Formula	Symmetry	Theory	Remark	Result	measured
Sr3Cd3Si4O14	P1, triclinic	HSE06	-	theoretical least direct gap 4.77 eV	-
bixbyite Dy2O3	-	HSE06	4f levels left out	theoretical least direct gap 5.50 eV; theoretical band gap with spin-orbit coupling 5.46 eV	band gap 5.0 eV, band gap 4.9 eV (optical edge)
Zn2OH(OH)	Pmn21, orthorhombic	r2SCANh	-	theoretical least direct gap 3.83 eV; density 4.28 g/cm³; energy above competing phases 62 meV/atom	-
SrMn3InAl7Te16	P1, triclinic	HSE06	-	theoretical least direct gap 2.14 eV	-